Compound	Space group	Theory	Computed band gap [eV]	expt.
Na3Bi	Fm-3m	HSE06	0.12	Na3Bi (6-layer polytype, P63/mmc): band gap = 0.07 eV (film, 4 layers, 4.5 K, scanning tunnelling spectroscopy)